First-principles data

| formula | symmetry | theory | cell volume per atom [Å3/atom] | expt. |
|---|---|---|---|---|
| γ-CuTi-type TiAg | - | r2SCAN | 16.9 | TiAg (P4/mmm): volume 17.17 Å³/atom (diffraction) |
| cubic Ra2ZnPoO6 | Fm-3m, #225 | r2SCAN | 14.9 | - |
| cubic Hf6In2N | Fm-3m, #225 | r2SCAN | 19.5 | - |
| monoclinic CaIrInSn | C2/m, #12 | r2SCAN | 22.4 | - |
| AgBi2SbTe4 | P2/m | r²SCAN+rVV10 | 30.4 | - |
| orthorhombic Ni14CuAs | Amm2, #38 | r2SCAN | 10.8 | - |
| Na4LiReO6 | C2/m | r2SCAN | 11.3 | - |
| ZrHTeBr | R3m | r²SCAN+rVV10 | 21.2 | - |
| tetragonal CaAg2Si2 | I4/mmm, #139 | r2SCAN | 19.1 | - |
| CsTmMgS3 | Cmcm | r²SCAN+rVV10 | 27.2 | - |
| triclinic Ni8Pd6Cu | P-1, #2 | r2SCAN | 12.6 | - |
| orthorhombic CsK2BSe3 | Pmmn, #59 | r²SCAN+rVV10 | 34.7 | - |
| monoclinic Ba5Ga2Ge7 | C2/m, #12 | r2SCAN | 28.9 | - |
| orthorhombic NaPdNp2S4 | Cmcm, #63 | r2SCAN | 22.9 | - |
| orthorhombic Ca3PdSi3 | Cmcm, #63 | r2SCAN | 21.4 | - |
| orthorhombic YbPdO3 | Cmcm, #63 | r2SCAN | 11.3 | - |